Calculations on B2 TiRu (Pm-3m) with WC yield a volume of 14 Å³/atom. When it is measured, the volume is 14.47 Å³/atom (diffraction). Calculations on SiClF3 (Cmc21) (at 4 GPa) with MACE-MPA-0+D3(BJ) (machine-learned potential) (remark: without LO-TO splitting) yield an ω_max(Γ) of 937 cm⁻¹. Calculations on tetragonal SnCd3Se4 (I4/mmm, #139) (-3% biaxial strain in the (001) plane) with PET-MAD-S 1.6 (machine-learned potential) yield a volume of 23 Å³/atom. With rMGGAC, we obtain for trigonal Ca2MnI6 (P-31m, #162) (at 2 GPa) a largest local magnetic moment (spin contribution) of 4.545 μ_B. With r2SCAN+D3(BJ), we obtain for monoclinic C18H10Cl2Bi2 (P21/c, #14) a computed band gap of 2.8 eV. Calculations on monoclinic Nb2CrMn3Ru6 (C2/m, #12) with LDA yield a density of electronic states g(E) within roughly 0.4 eV on either side of the Fermi level of 0.977 states/eV per atom, a near-EF spin polarization of 35.71 % and a largest local magnetic moment (spin contribution) of 2.971 μ_B. Calculations on tetragonal SrAu3Ge (P4/nmm, #129) with HSE06 yield a computed band gap of 0.0 eV. Calculations on cubic triiron silicide (Fm-3m, #225) (-4.5% uniaxial strain along [111], other dimensions held) with PBEsol yield a magnetization M of 1.1 μB/atom. As measured, unstrained Fe3Si (DO3, Fm-3m) has a saturation moment per atom of 1.2 μB (extrapolated to 0 K). Calculations on triclinic Fe2Si8As3P5 (P1, #1) (P1 order with 47% unlike pairs) with HSEsol (remark: doubtful: it includes the strain energy of another functional's geometry) yield an energy relative to the P1 ordering with 58% unlike pairs of 4.793 meV per atom. With HSE06, we obtain for Ba3OS2 (P-3m1) (P3m1 order with 33% unlike pairs) an energy relative to the P-3m1 ordering with 33% unlike pairs of 0.000 meV per atom. With AM05, we obtain for hexagonal tungsten carbide (P63/mmc, #194) (on the lattice of WN) a density of electronic states g(E) within roughly 0.2 eV on either side of the Fermi level of 0.274 states/eV per atom. Calculations on hexagonal MnWP2 (P63/mmc, #194) with AM05 yield a density of electronic states g(E) within roughly 0.2 eV on either side of the Fermi level of 0.500 states/eV per atom and a largest local magnetic moment (spin contribution) of 1.527 μ_B. Calculations on trigonal Al3B3Sb4As2 (P3m1, #156) (-2.4% biaxial strain in the (0001) plane, other dimensions held) with r2SCAN yield a density of electronic states g(E) within roughly 0.4 eV on either side of the Fermi level of 0.130 states/eV per atom, a strain energy of 14.35 meV per atom and an average in-plane stress (σxx + σyy)/2 (tensile > 0) of -4.451 GPa. With PET-OMat-S (machine-learned potential), we obtain for orthorhombic Ag2GeS3 (Cmc21, #36) a volume of 23 Å³/atom. When Ag2GeS3 (Cmc21) is measured, the volume is 22.06 Å³/atom (diffraction). Calculations on a sheet of ZnIn2Se4 (on the lattice of ZnIn2S4) with HSE06+D3(BJ) (remark: doubtful: this k-mesh is coarse for a metal) yield a work function φ of 6.3 eV. With r2SCAN, we obtain for monoclinic Zr6CN4O (C2, #5) (+3% biaxial strain in the (001) plane) a density of electronic states g(E) within roughly 0.4 eV on either side of the Fermi level of 0.301 states/eV per atom, a strain energy of 29.89 meV per atom and an average in-plane stress (σxx + σyy)/2 (tensile > 0) of 12.51 GPa.